Simulation summary

tetragonal HfSiO4 (space group I41/amd) / PBE0 / volume 10.8 Å³/atom; vs measured: volume = 10.73 Å³/atom (diffraction)